First-principles data

* HfZrS2Se2 (Pm), +0.8% uniaxial strain along [010]: GW (G₀W₀@PBE) calculated bandgap 1.08 eV
* SiCO4 (P2), -3.6% biaxial strain in the (010) plane, other dimensions held: RPBE calculated bandgap 7.13 eV
* Hg4Te2SeS (Cm): vdW-DF calculated bandgap 1.14 eV
* Ba2FeMoO6 (I4/mmm): DFT (PBEsol) calculated bandgap 0.00 eV
* indium(I) chloride (Cmcm), -1.2% uniaxial strain along [010]: HSE06@PBE calculated bandgap 1.18 eV
* zinc(II) selenide (P6_3mc), on the lattice of ZnS: SCAN calculated bandgap 2.39 eV; vs observed: ZnSe (P63mc): band gap = 2.87 eV (at 15 K, by transmission spectroscopy, on a single crystal)
* WZrRuN3 (P-6), on the lattice of TaZrRuN3: DFT (PBEsol) calculated bandgap 0.00 eV
* palladium monogermanide (P2_13): DFT (PBEsol) calculated bandgap 0.00 eV